{"formula": "CdO", "sg": "F-43m", "case": "-0.75% biaxial strain in the (001) plane", "xc": "PET-OMat-S (machine-learned potential)", "remark": "without LO-TO splitting", "highest-frequency Γ mode without LO–TO splitting [1/cm]": 324, "lab value": "unstrained CdO (rocksalt, Fm-3m): highest zone-centre phonon = 262 cm⁻¹ (infrared measurements)"}
{"formula": "Y5Fe5Cd", "sg": "Cmcm", "xc": "PBE", "cell length a [Å]": 4.288, "b lattice parameter [Å]": 10.24, "c-axis length [Å]": 20.75}
{"formula": "anhydrite II (CaSO₄)", "case": "+1% equibiaxial strain in (100)", "xc": "r2SCAN+rVV10", "remark": "doubtful", "harmonic average of the effective mass of holes over crystal directions [m_0]": 3.487}
{"formula": "ordered LiCa₀.₅Sr₀.₅H₃", "sg": "P4/mmm", "xc": "PBE", "atomic volume [Å^3/atom]": 10.3}